{"compound": "CaB2PtO6", "space_group": "R-3", "method": "PET-OMat-S (machine-learned potential)", "B_0 [GPa]": 120}
{"compound": "AlBNSb", "space_group": "P3m1", "method": "r2SCAN meta-GGA", "B_0 [GPa]": 122}
{"compound": "MgCd4O5", "space_group": "I-4m2", "method": "PET-OMat-S (machine-learned potential)", "B_0 [GPa]": 95}
{"compound": "AsNb₂Si", "space_group": "P6₃/mmc", "method": "MACE-MPA-0 (machine-learned potential)", "B_0 [GPa]": 152}
{"compound": "B₈FeV", "space_group": "P2/m", "method": "MACE-MPA-0 (machine-learned potential)", "B_0 [GPa]": 286}
{"compound": "InGaAlP3", "space_group": "Cm", "method": "PET-OMat-S+D3(BJ) (machine-learned potential)", "B_0 [GPa]": 77}
{"compound": "BiSn", "space_group": "Fm3̄m", "method": "optB86b-vdW", "B_0 [GPa]": 50}
{"compound": "C₄TaV₂W", "space_group": "C2/m", "method": "PET-OMat-S (machine-learned potential)", "B_0 [GPa]": 292}
{"compound": "half-Heusler PtSbSc", "space_group": "F4̄3m", "method": "DFT-LDA", "B_0 [GPa]": 134}
{"compound": "ThZn₂", "space_group": "P6/mmm", "method": "PET-MAD-S 1.6 (machine-learned potential)", "B_0 [GPa]": 67}
{"compound": "Co (cobalt metal)", "space_group": "Fm3̄m", "method": "MACE-MPA-0 (machine-learned potential)", "B_0 [GPa]": 206, "measured": "bulk modulus = 182 GPa (300 K)"}
{"compound": "Re", "space_group": "Fm-3m", "method": "PET-OMAD-S (machine-learned potential)", "B_0 [GPa]": 368, "measured": "Re (hcp, P63/mmc): bulk modulus = 372 GPa (earlier compression experiment)"}
{"compound": "As₂Ga₃Sb", "space_group": "P3m1", "method": "DFT (PBEsol)", "B_0 [GPa]": 61}
{"compound": "PbSrTi2O6", "space_group": "Fm-3m", "system": "on the lattice of BaSrTi2O6", "method": "SevenNet-0 (machine-learned potential)", "B_0 [GPa]": 152}
{"compound": "PdPtSi", "space_group": "I4̄m2", "method": "PET-OMat-S (machine-learned potential)", "remark": "doubtful", "B_0 [GPa]": 172}
{"compound": "In3GaAs3Bi", "space_group": "Amm2", "method": "PET-OMat-S (machine-learned potential)", "B_0 [GPa]": 42}
{"compound": "rock-salt LaN", "space_group": "Fm-3m", "method": "PW91", "B_0 [GPa]": 123, "measured": "bulk modulus = 135 GPa (rocksalt (B1), powder, 300 K, high-pressure XRD)"}
{"compound": "ordered GaP₀.₂As₀.₆Sb₀.₂", "space_group": "R3m", "method": "DFT (PBEsol)", "B_0 [GPa]": 66}
{"compound": "BiLi₂NbS₆", "space_group": "R3̄", "method": "SevenNet-l3i5 (machine-learned potential)", "B_0 [GPa]": 22}
{"compound": "Ge3Si3N8", "space_group": "C2", "method": "PET-OMat-S (machine-learned potential)", "B_0 [GPa]": 216}
{"compound": "Hf2ZrSSe5", "space_group": "P3m1", "method": "PBE+D3(BJ)", "B_0 [GPa]": 38}
{"compound": "cubic lead zirconium oxide", "method": "vdW-DF", "B_0 [GPa]": 146, "measured": "PbZrO3 (Pbam): bulk modulus = 102 GPa"}
{"compound": "CoFeSi₄", "space_group": "Fd3̄m", "method": "DFT (PBE)", "B_0 [GPa]": 177}
{"compound": "Al₃As₂Sb", "space_group": "C222", "method": "SevenNet-l3i5 (machine-learned potential)", "B_0 [GPa]": 60}
{"compound": "TaWCrP3", "space_group": "P3m1", "method": "MACE-MPA-0 (machine-learned potential)", "B_0 [GPa]": 203}
{"compound": "Ba2TiFeO6", "space_group": "P4/mmm", "method": "DFT (PBEsol)", "B_0 [GPa]": 163}
{"compound": "Mg3CdZn2Te6", "space_group": "P3m1", "method": "MACE-MPA-0+D3(BJ) (machine-learned potential)", "B_0 [GPa]": 45}
{"compound": "Cd2HgTe3", "space_group": "I-4m2", "method": "r2SCAN meta-GGA", "B_0 [GPa]": 40}
{"compound": "Cd₃Nb", "space_group": "Pm3̄m", "method": "DFT (PBE)", "B_0 [GPa]": 93}
{"compound": "Cu₄In₃Sn", "space_group": "Pmm2", "method": "PET-OMat-S (machine-learned potential)", "B_0 [GPa]": 68}
{"compound": "AgCo₂Cu₃Sn₂", "space_group": "Amm2", "method": "MACE-MPA-0 (machine-learned potential)", "B_0 [GPa]": 111}
{"compound": "Cu3Au-type Cu₃Pt", "method": "EAM (force field)", "B_0 [GPa]": 163}